Computed values

| Formula | Space group | System | Method | Average volume per atom [Å³ per atom] | measured |
|---|---|---|---|---|---|
| AlGa2P3 | P3m1, no. 156 | - | GFN1-xTB (tight binding) | 22 | - |
| GaAlO3 | Cm, no. 8 | - | DFT (PBEsol) | 10 | - |
| Pt8Ge3Si5 | Pm, no. 6 | - | r2SCAN meta-GGA | 16 | - |
| In2GaAlSe6 | P-6m2, no. 187 | - | PBE+D3(BJ)-ATM | 25 | - |
| HfNiGe | F-43m | - | PET-OMat-S (machine-learned potential) | 17 | - |
| pentlandite Co9S8 | - | +0.75% biaxial strain parallel to (110) | MACE-MPA-0 (machine-learned potential) | 14 | unstrained Co9S8 (Fm-3m): volume 14.39 Å³/atom (diffraction) |
| HfZr3CN3 | R3m | +2.4% biaxial strain in the (0001) plane | DFT (PBE) | 13 | - |
| zincblende SiGe | - | at p = 1 GPa | Tersoff (force field) | 21 | - |